The (1 0 1) surface plane of tetragonal Ti₂Ge (space group I4/mcm) (thickness t = 15.6 Å) was studied in DFT-LDA, where its computed VBM–CBM gap equals 0.0 eV. A sheet of SbGaSe2Te (space group Pm) (2 layers) was studied in HSE06+D3, where its computed VBM–CBM gap equals 0.6 eV. Within HSEsol, the (010) surface of CaAl2O4 (space group P21/m) (7.5 Å film) is found to have a computed VBM–CBM gap of 5.4 eV. orthorhombic Sc₂BiSbO₈ (space group Cmmm) was studied in HISS, where its computed VBM–CBM gap equals 3.2 eV. A two-dimensional structure of tolbachite (CuCl₂) (1L) was studied in rev-vdW-DF2 (remark: doubtful: the gap is so narrow that the bands may be crossed or inverted), where its computed VBM–CBM gap equals 0.1 eV. Within hybrid DFT (HSE06), the (0 1 0) surface plane of anticotunnite Li₂O (thickness t = 6.2 Å) is found to have a computed VBM–CBM gap of 3.8 eV. Experiment gives bulk Li2O (Fm-3m) a band gap of 8.0 eV. Within HISS, the (1 0 0) surface plane of orthorhombic In₃Al₂P₂As₃ (space group Imm2) (thickness t = 4.1 Å) is found to have a computed VBM–CBM gap of 2.6 eV. The (0 1 0) surface plane of orthorhombic ordered Hg₀.₅Zn₀.₅S (space group Pna2₁) (thickness t = 15.9 Å) was studied in hybrid DFT (HSE06), where its computed VBM–CBM gap equals 2.1 eV. The (1 1 0) surface plane of tetragonal HfVAu₄ (space group P4/mmm) (thickness t = 9.8 Å) was studied in hybrid DFT (HSE06), where its computed VBM–CBM gap equals 0.0 eV. A two-dimensional structure of 4Hb-TaS₂ (3-layer) was studied in HISS+SOC, where its computed VBM–CBM gap equals 0.0 eV. The (1 0 0) surface plane of tetragonal Na₂HgSnSe₄ (space group I4̄) (thickness t = 10.1 Å) was studied in DFT (r2SCAN), where its computed VBM–CBM gap equals 1.9 eV. Within DFT (r2SCAN), the (1 0 0) surface plane of D022 VAl₃ (thickness t = 3.7 Å) is found to have a computed VBM–CBM gap of 0.0 eV. monoclinic Cu₂HgSiSSe₃ (space group Cm) was studied in HISS, where its computed VBM–CBM gap equals 1.6 eV. HgGaTeI (space group P3m1) was studied in RS-DDH, where its computed VBM–CBM gap equals 1.6 eV. triclinic Ag₄Zn₄AlGa₃Te₁₂ (space group P1) was studied in DFT (PBEsol), where its computed VBM–CBM gap equals 0.2 eV. cubic MnCo₂In (space group Fm3̄m) was studied in HSE03, where its computed VBM–CBM gap equals 0.0 eV.